When AlCoRhZn [F$\bar{4}$3m] is calculated with PBEsol+SOC, the calculated band-gap energy is 0.00 eV. We ran MACE-MPA-0 (machine-learned potential) on Fe$_{6}$Ge$_{6}$Sc [P6/mmm] (remark: not the ground state) and found that its V/N is 13.8 Å^3/atom. In experiments on it, the volume is 13.66 Å³/atom (diffraction).